{"formula": "ilmenite-type LiNbO3", "sg": "R-3", "xc": "DD-RSH-CAM with spin-orbit coupling", "calculated excess of the least direct gap over the band gap by DD-RSH-CAM [eV]": 0.00}
{"formula": "Ta7Mo5", "sg": "Cmmm", "xc": "r²SCAN", "shear modulus [GPa]": 75, "Young's modulus [GPa]": 203}
{"formula": "Li8CeO6", "sg": "R-3", "xc": "HSE06, with r2SCAN's spin-orbit correction", "calculated band gap in the photodiode [eV]": 4.64}
{"formula": "Gd2 O4 Sr1", "sg": "Pnma", "xc": "r²SCAN", "volume [Å³/atom]": 15.1, "expt.": "volume = 15.12 Å³/atom (diffraction)"}